With DFT (PBEsol), we obtain for PtSi [F$\bar{4}$3m, No. 216] (pressurized to 12 GPa) a ρ of 10.29 g/cm^3, a mean nearest-neighbor separation of 2.270 Å and a min. NN distance for Pt of 2.270 Å. In experiments on PtSi (orthorhombic, Pnma) at ambient pressure, the density is 12.4 g/cm³ (298 K). Calculations on Ga$_{2}$SeTe [R3m, No. 160] with PBE+D3(BJ) yield a ρ of 5.309 g/cm^3, a mean nearest-neighbor separation of 2.512 Å, a lattice parameter along the a axis of 3.936 Å, a c lattice constant of 24.19 Å and a mean Ga-site bond distance (CN = 4) of 2.547 Å. With DFT (PBE), we obtain for CSi [P6$_{3}$/mmc, No. 194] a ρ of 3.929 g/cm^3, a mean nearest-neighbor separation of 2.039 Å, a lattice parameter along the a axis of 2.870 Å, a c lattice constant of 4.753 Å and a min. NN distance for Si of 2.039 Å. Measurements on CSi (hexagonal, P63mc) find a density of 3.17 g/cm³ (single crystal). Calculations on Re2AgGa [P4/mmm] with DFT (r2SCAN) yield a ρ of 15.27 g/cm^3, a mean nearest-neighbor separation of 2.634 Å, a lattice parameter along the a axis of 2.995 Å, a c lattice constant of 6.668 Å and a mean Ga-site bond distance (CN = 8) of 2.568 Å. With DFT (PBEsol), we obtain for C$_{2}$SiTa [P3m1, No. 156] a ρ of 7.979 g/cm^3, a mean nearest-neighbor separation of 1.959 Å, a lattice parameter along the a axis of 3.193 Å, a c lattice constant of 16.48 Å and a mean Ta-site bond distance (CN = 4) of 2.066 Å. With DFT (PBE), we obtain for AgLiNbO$_{6}$Ta [R3, No. 146] a ρ of 6.724 g/cm^3, a mean nearest-neighbor separation of 1.980 Å, a lattice parameter along the a axis of 5.430 Å, a c lattice constant of 14.06 Å and a mean Ag-site bond distance (CN = 6) of 2.550 Å. Calculations on TiMo2ReSe8 [P-6m2] with rev-vdW-DF2 yield a ρ of 7.045 g/cm^3, a mean nearest-neighbor separation of 2.542 Å, a lattice parameter along the a axis of 3.359 Å, a c lattice constant of 25.51 Å and a mean Se-site bond distance (CN = 3) of 2.543 Å. With DFT (PBE), we obtain for Cu2InGaO4 [P-3m1] a ρ of 6.092 g/cm^3, a mean nearest-neighbor separation of 1.922 Å, a lattice parameter along the a axis of 3.186 Å, a c lattice constant of 11.64 Å and a mean Ga-site bond distance (CN = 6) of 2.075 Å. With DFT (r2SCAN), we obtain for Ge$_{3}$Se$_{2}$SnTe$_{2}$ [Pmmm, No. 47] a ρ of 6.033 g/cm^3, a mean nearest-neighbor separation of 2.918 Å, a lattice parameter along the a axis of 4.161 Å, a unit-cell parameter b of 5.950 Å, a c lattice constant of 8.335 Å and a mean Ge-site bond distance (CN = 6) of 2.940 Å. Calculations on CdO$_{3}$Si [Cm, No. 8] with DFT (PBEsol) yield a ρ of 5.673 g/cm^3, a mean nearest-neighbor separation of 1.799 Å, a lattice parameter along the a axis of 15.07 Å, a unit-cell parameter b of 2.870 Å, a c lattice constant of 5.123 Å and a conventional unit cell angle β of 94.89 deg. Experimentally, CdO3Si (monoclinic, P21/c) has a density of 5.1 g/cm³ (298 K). With DFT (r2SCAN), we obtain for LiNbSe3 [C2] a ρ of 5.045 g/cm^3 and a mean nearest-neighbor separation of 2.568 Å. With DFT (PBE), we obtain for O$_{6}$SnSr$_{2}$Zr [Pmm2, No. 25] a ρ of 5.612 g/cm^3, a mean nearest-neighbor separation of 2.216 Å, a lattice parameter along the a axis of 4.154 Å, a unit-cell parameter b of 8.243 Å, a c lattice constant of 4.158 Å and a mean Sn-site bond distance (CN = 5) of 2.061 Å. Calculations on Mo2Pt3 [P-3m1] with DFT (r2SCAN) yield a ρ of 16.55 g/cm^3, a mean nearest-neighbor separation of 2.737 Å, a lattice parameter along the a axis of 2.757 Å, a c lattice constant of 23.68 Å and a mean Pt-site bond distance (CN = 12) of 2.799 Å. With DFT (r2SCAN), we obtain for N$_{5}$RuTa$_{4}$ [P$\bar{6}$m2, No. 187] a ρ of 13.76 g/cm^3, a mean nearest-neighbor separation of 2.182 Å, a lattice parameter along the a axis of 2.946 Å, a c lattice constant of 14.37 Å and a mean Ru-site bond distance (CN = 6) of 2.336 Å. Calculations on HfS$_{8}$Sn$_{3}$ [P$\bar{4}$m2, No. 115] with DFT (PBEsol) yield a ρ of 5.019 g/cm^3, a mean nearest-neighbor separation of 2.485 Å, a lattice parameter along the a axis of 4.256 Å, a c lattice constant of 14.45 Å and a mean S-site bond distance (CN = 2) of 2.485 Å. With DFT (PBEsol), we obtain for Li$_{2}$MgP [Pnma, No. 62] a ρ of 1.736 g/cm^3, a mean nearest-neighbor separation of 2.552 Å, a lattice parameter along the a axis of 6.949 Å, a unit-cell parameter b of 7.697 Å, a c lattice constant of 4.948 Å and a mean Li-site bond distance (CN = 11) of 2.850 Å. With DFT (r2SCAN), we obtain for TeZn [P3m1, No. 156] a ρ of 5.610 g/cm^3, a mean nearest-neighbor separation of 2.646 Å, a lattice parameter along the a axis of 4.320 Å, a c lattice constant of 28.28 Å and a mean Te-site bond distance (CN = 4) of 2.647 Å. Experimentally, TeZn (zincblende, F-43m) has a density of 5.636 g/cm³. With DFT (PBE), we obtain for O$_{6}$Pb$_{2}$SnZr [Fmm2, No. 42] a ρ of 8.222 g/cm^3 and a mean nearest-neighbor separation of 2.161 Å. Calculations on ZrSi4C5 [Imm2] with DFT (PBE) yield a ρ of 3.777 g/cm^3, a mean nearest-neighbor separation of 1.922 Å, a lattice parameter along the a axis of 3.177 Å, a unit-cell parameter b of 16.34 Å, a c lattice constant of 4.466 Å and a mean Zr-site bond distance (CN = 4) of 2.167 Å. Calculations on CdI2-type Br$_{2}$Fe with rev-vdW-DF2 yield a ρ of 4.930 g/cm^3, a mean nearest-neighbor separation of 2.602 Å, a lattice parameter along the a axis of 3.674 Å, a c lattice constant of 6.214 Å and a mean Fe-site bond distance (CN = 6) of 2.602 Å. Experiment gives it a density of 4.6 g/cm³ and a = 3.776 Å (CdI2-type). With DFT (PBEsol), we obtain for Hf$_{4}$N$_{3}$ [I4/mmm, No. 139] a ρ of 13.87 g/cm^3, a mean nearest-neighbor separation of 2.205 Å, a lattice parameter along the a axis of 4.480 Å, a c lattice constant of 9.020 Å and an average first-shell bond length around the Hf site of 2.235 Å. Calculations on γ-Fe with DFT (PBE) (remark: not the ground state) yield a ρ of 8.760 g/cm^3, a mean nearest-neighbor separation of 2.465 Å, a lattice parameter along the a axis of 3.485 Å and a mean Fe-site bond distance (CN = 12) of 2.465 Å. In experiments on it, the density is 7.65 g/cm³ (γ, fcc, high-temperature phase) and a = 3.65 Å (fcc, phase stable above 912 C). Calculations on ThCr2Si2-type LaCo2P2 [I4/mmm] (spins alternating (001) planes) with DFT (PBEsol) yield a ρ of 6.834 g/cm^3 and a mean nearest-neighbor separation of 2.375 Å. With DFT (PBEsol), we obtain for CoO$_{2}$Zn [R$\bar{3}$m, No. 166] (initial structure: R$\bar{3}$m) a ρ of 6.902 g/cm^3, a mean nearest-neighbor separation of 2.110 Å, a lattice parameter along the a axis of 2.931 Å, a c lattice constant of 15.17 Å and a min. NN distance for Co of 2.115 Å.